Calculated properties

- rutile NiF2 (#136): PBE+U largest spin moment on one atom 1.870 μB; vs expt.: ordered moment 2 μB (tetragonal, for Ni, 23 K)
- Al3N2P (#38): PBE+D3(BJ) electron effective mass 0.19 electron masses
- Al2Ga2Sc3LuO12 (#146), -1.2% [0001] uniaxial strain: PBE (remark: without LO-TO splitting) highest zone-center phonon 685 cm⁻¹
- Ni2CoGeSi2 (#6): AM05 (remark: doubtful: it includes the strain energy of another functional's geometry) formation energy -0.47 eV per atom
- ordered Sc0.5In0.5N (#166): PBEsol static dielectric constant 42.9
- Al3Ni2 (#164), same cell size and shape as Pt2Al3: PET-OMat-S (machine-learned potential) lowest optical phonon at the zone centre (negative if imaginary) 140.5 cm⁻¹
- RhCu (Pm-3m): r2SCAN (remark: doubtful: it includes the strain energy of another functional's geometry) formation energy 0.13 eV per atom
- La2TiRuO6 (P4/mmm), at 4 GPa: PBEsol volume 11.8 Å³ per atom
- Se (Pm-3m): PBEsol density of states within about 0.2 eV of the Fermi level 0.480 states/eV per atom, mean Fermi velocity 16.30 10⁵ m/s
- Zn5MgSe6 (#8): PBE calculated band gap 1.32 eV
- Zr2MoC2N (#156): PBEsol density 7.546 g/cm³, mean distance to the nearest neighbour 2.236 Å, lattice constant a 3.218 Å, lattice constant c 7.765 Å, mean distance from the Mo site to its 6 nearest neighbours 2.211 Å
- full-Heusler Co2ZrGa (Fm-3m): MACE-MPA-0 (machine-learned potential) bulk modulus 176 GPa
- Pb2Si4C3Ge3 (#156), same cell size and shape as Sn2Si4C3Ge3: LDA calculated band gap 0.00 eV
- orthorhombic tridymite (SiO2) (#20), ε_biax = +1% in the (001) plane: PBE energy relative to the unstrained cell 0.634 meV/atom, mean in-plane stress, positive in tension 0.644 GPa
- CrZrN2 (#164), same cell size and shape as ZrMoN2: WC density of states within about 0.2 eV of the Fermi level 0.474 states/eV per atom, mean Fermi velocity 2.454 10⁵ m/s, spin polarisation near the Fermi level 44.45 %, largest spin moment on one atom 2.250 μB
- fcc Ru: RPBE volume 14.0 Å³ per atom; vs expt.: Ru (P63/mmc): volume 13.57 Å³/atom (diffraction)
- CuCoTi2 (#123), ε_biax = -1% in the (100) plane: PBE lattice constant c 6.227 Å, density 6.560 g/cm³, mean distance to the nearest neighbour 2.600 Å, shortest distance from Ti to its first shell of neighbours 2.581 Å, longest distance from Ti to its first shell of neighbours 3.245 Å, strain normal to the (100) plane 1.376 %
- B2PN, 2D slab, biaxially strained in plane by -3%: GFN1-xTB (tight binding) energy relative to the unstrained cell 57.01 meV/atom, mean in-plane stress, positive in tension -9.143 N/m
- CdZnIn4O8 (F-43m), +1.5% uniaxial strain along [001], other dimensions held: PBEsol energy relative to the unstrained cell 1.840 meV/atom, uniaxial stress, positive in tension 2.748 GPa
- Nb2SrKO6 (#123): r2SCAN calculated band gap 0.00 eV
- LiNbSO (Imm2): SevenNet-l3i5 (machine-learned potential) volume 16.1 Å³ per atom
- FePtNi6 (P4/mmm), +0.5% biaxial strain in the (110) plane: PBEsol strain normal to the (110) plane -0.349 %
- TlV7O12 (#12): PBE+U formation energy -2.26 eV per atom
- ordered InP0.5Sb0.5 (#156), P3m1 ordering, 38% unlike pairs: PET-OMat-S (machine-learned potential) bulk modulus 44 GPa